Calculated properties

| formula | symmetry | case | theory | remark | result | expt. |
|---|---|---|---|---|---|---|
| TiRuO4 | P-421m | -1% biaxial strain in the (100) plane | DFT-PBEsol | - | density of states within about 0.4 eV of the Fermi level 0.480 states/eV per atom; energy relative to the unstrained cell 1.470 meV/atom; mean in-plane stress, positive in tension -2.149 GPa | - |
| HfLiSeTe | R3m | under 8 GPa | PW91 | - | density of states within about 0.2 eV of the Fermi level 0.379 states/eV per atom; mean Fermi velocity 5.505 10⁵ m/s | - |
| TiSiO4 | Cmmm | +3% uniaxial strain along [001] | DFT-PBEsol | - | longest distance from O to its first shell of neighbours 1.978 Å; mean transverse strain -0.904 % | - |
| TiBiAl2O6 (titanium bismuth aluminum oxide) | R32 | - | DFT-PBE | - | calculated band gap 0.00 eV | - |
| cubic O3PbV | - | - | SCAN | - | density of states within about 0.2 eV of the Fermi level 0.299 states/eV per atom | - |
| TlPbBr3 (thallium lead bromide) | Pm-3m | in the KPbBr3 lattice | DFT-r2SCAN | - | elastic constant C44 2.78 GPa; Poisson's ratio (Hill average) 0.342 | - |
| Pb2HfNbO6 (lead hafnium niobium oxide) | P4/mmm | - | DFT-PBEsol | - | density of states within about 0.2 eV of the Fermi level 0.333 states/eV per atom | - |
| YScO3 (yttrium scandate) | P63/mmc | ε_[1-100] = -0.8%, uniaxial | DFT-PBE | - | lattice constant a 3.563 Å; lattice constant c 12.42 Å; density 4.399 g/cm³; mean distance to the nearest neighbour 2.115 Å; shortest distance from O to its first shell of neighbours 2.059 Å; longest distance from O to its first shell of neighbours 2.307 Å | unstrained YScO3 (perovskite, Pnma): density 4.931 g/cm³ (from unit-cell volume) |
| Bi3GeS7Sb | P3m1 | - | HSEsol | - | calculated smallest direct gap 0.941 eV | - |
| 2H-aluminum nitride | - | under 9 GPa | r²SCAN+D4 | - | calculated smallest direct gap 5.296 eV | AlN (P63mc) at ambient pressure: band gap 6.28 eV |
| GeSi3O8 | C2/m | -1% biaxial strain in the (100) plane | DFT-PBEsol | - | hole mass (harmonic mean over directions) 1.264 m_e; energy relative to the unstrained cell 2.914 meV/atom; mean in-plane stress, positive in tension -5.304 GPa | - |
| Pb2SnTiO6 (lead tin titanium oxide) | P4/mmm | under 9 GPa | DFT-PBEsol | - | volume 12.2 Å³/atom | - |
| Mo2S4Se2W | P3m1 | - | rev-vdW-DF2 | - | calculated band gap 0.57 eV | - |
| InGa2AlO6 (indium gallium aluminum oxide) | R3 | - | DFT-PBEsol | - | lowest optical phonon at the zone centre (negative if imaginary) 149.7 cm⁻¹; mean electronic relative permittivity 4.257; long-wavelength refractive index (mean over directions) 2.063; birefringence (extraordinary less ordinary index) -0.026 | - |
| GeO4Si | P63 | (0001) biaxial strain, ε = -2% | CHGNet 0.3.0+D3(BJ) (machine-learned potential) | - | energy relative to the unstrained cell 2.823 meV/atom; mean in-plane stress, positive in tension -1.504 GPa | - |
| Sn5C3 (tin carbide) | P-43m | - | PET-MAD-S 1.6 (machine-learned potential) | - | shear modulus (Hill average) 40.65 GPa; Young's modulus (Hill average) 105.7 GPa; elastic constant C11 126.6 GPa; elastic constant C12 69.19 GPa; elastic constant C44 51.33 GPa; Poisson's ratio (Hill average) 0.300 | - |
| Ca2NCl (calcium nitride chloride) | P-3m1 | - | DFT (LDA) | - | formation energy -2.01 eV/atom | - |
| B27 titanium monosilicide | - | - | MACE-MPA-0 (machine-learned potential) | - | volume 14.7 Å³/atom | - |
| intermetallic W2Ti | I4/mmm | - | DFT-PBE | - | density of states within about 0.2 eV of the Fermi level 0.942 states/eV per atom; mean Fermi velocity 4.437 10⁵ m/s | - |
| B2NP | P-6m2 | - | DFT (LDA) | - | bulk modulus 96 GPa | - |
| ZrAs2 (zirconium diarsenide) | Pnma | - | DFT-PBE | - | density of states within about 0.4 eV of the Fermi level 0.190 states/eV per atom | - |
| In3GaP4 (indium gallium phosphide) | Amm2 | - | DFT-PBEsol | - | hole mass (harmonic mean over directions) 0.141 m_e | - |
| CO4Si | F-43m | - | DFT-PBE | - | bulk modulus 179 GPa | - |
| Cs4HfSnCl12 (cesium hafnium tin chloride) | R-3m | (10-10) biaxial strain, ε = +3% | HSE06@PBE | - | calculated band gap 4.32 eV | - |
| h-boron nitride | - | ε_[11-20] = -1.6%, uniaxial | GFN1-xTB (tight binding) | - | calculated band gap 3.40 eV | unstrained BN (hexagonal, P63/mmc): band gap 6.4 eV (approximate) |
| intermetallic CoMo | Pm-3m | - | EAM (force field) | doubtful: the cell is unstable against strain in DFT | longitudinal speed of sound in a polycrystal 5.544 km/s; transverse speed of sound in a polycrystal 2.862 km/s; elastic Debye temperature 398.7 K | - |
| AsIn3Sb2 | Cm | Cm atomic arrangement | DFT (LDA) | doubtful: it includes the strain energy of another functional's geometry | energy relative to the Imm2 order -0.002 meV/atom | - |
| MgIn2Se4 (magnesium indium selenide) | - | 2D sheet | HSE06@PBE | - | ionization potential 5.84 eV | - |
| MoWSe4 (molybdenum tungsten selenide) | P-6m2 | under 1.5 GPa | rev-vdW-DF2 | - | volume 19.9 Å³/atom | - |
| intermetallic NbMo | Cmmm | (100) biaxial strain, ε_∥ = +3%, ε_⊥ = 0 | DFT-PBEsol | without LO-TO splitting | highest zone-center phonon 215 cm-1 | - |
| HfZrN2 | P-6m2 | - | PET-OMAD-S (machine-learned potential) | - | volume 11.5 Å³/atom | - |
| BaMnGe (barium manganese germanide) | P4/nmm | (001) biaxial strain, ε = -2.4% | DFT-PBE | - | lattice constant a 4.225 Å; lattice constant c 9.815 Å; density 5.021 g/cm³; mean distance to the nearest neighbour 2.797 Å; shortest distance from Mn to its first shell of neighbours 2.535 Å; longest distance from Mn to its first shell of neighbours 2.535 Å | unstrained BaMnGe (P4/nmm): a = 4.521, c = 7.906 Å (diffraction) |